Calculated properties

At the r²SCAN+rVV10 level, TaNbMoSe6 [P1, #1] shows a formation energy of -0.9 eV/atom.

According to r²SCAN, AcTh2O4N [R3m, #160] has a formation energy of -3.5 eV/atom.

At the r²SCAN+D4 level, BiIrOS2 [C2/m, #12] shows a formation energy of -0.7 eV/atom.

At the r²SCAN level, EuBO3 [P-1] shows a formation energy of -3.0 eV/atom.

At the r²SCAN level, TaPt2Zn [P4/mmm, #123] shows a formation energy of -0.7 eV/atom.

According to r²SCAN+U, Cs3V7O16 [P-1, #2] has a formation energy of -2.5 eV/atom.

At the r²SCAN+rVV10 level, Ca(OH)2 [P21/c] shows a formation energy of -2.0 eV/atom. In the lab, Ca(OH)2 (P-3m1) shows a formation enthalpy of -986.09 kJ/mol (single crystal, 298.15 K, solution calorimetry).

According to GGA-PBE, Mg2PtIn2 [Pn-3m] has a formation energy of -0.3 eV/atom.

According to r²SCAN, Cu2O3 [Fdd2] has a formation energy of -0.6 eV/atom.

At the GGA-PBE level, Li3PrBi2 [P-3m1, #164] shows a formation energy of -0.7 eV/atom.

According to r²SCAN, Ca2MgSi6 [P-3m1, #164] has a formation energy of -0.2 eV/atom.

According to r²SCAN, Li6Ni13Si6O32 [C2/m, #12] has a formation energy of -1.9 eV/atom.

According to r²SCAN+rVV10, KReO4 [I41/amd] has a formation energy of -2.0 eV/atom. In experiments on KReO4 (I41/a), the formation enthalpy is -1104 kJ/mol (298.15 K).

At the r²SCAN level, Li3BeZn2As3 [Imm2, #44] shows a formation energy of -0.6 eV/atom.

According to r²SCAN, Co2NiPt [P42/mmc, #131] has a formation energy of -0.1 eV/atom.

According to r²SCAN, HfPd4Pt4 [I4/mmm] has a formation energy of -0.5 eV/atom.

At the HSE level, ZrI2Br [C2/m, #12] shows a formation energy of -1.2 eV/atom.

According to r²SCAN+rVV10, BaCrF6 [R-3m, #166] has a formation energy of -3.4 eV/atom.

At the r²SCAN level, Na2MnH2O [Cc, #9] shows a formation energy of -0.8 eV/atom.

At the r²SCAN level, NaCl-type LuS shows a formation energy of -2.1 eV/atom. Experiment gives it a formation enthalpy of -416.6 kJ/mol (powder, 298 K, Knudsen effusion mass spectrometry with Gibbs-Duhem integration).

At the r²SCAN level, Mn3Fe8SiS16 [P-4m2, #115] shows a formation energy of -0.6 eV/atom.

At the r²SCAN+D3 level, Se [R-3, #148] shows a formation energy of 0.0 eV/atom. Experiment gives Se (amorphous, vitreous) a formation enthalpy of 5 kJ/mol, or 0.0518 eV/atom (298 K).

At the HSE06+D3 level, I6BrCl [P1, #1] shows a formation energy of 0.0 eV/atom.

According to r²SCAN, La2VO5 [I4mm] has a formation energy of -3.3 eV/atom.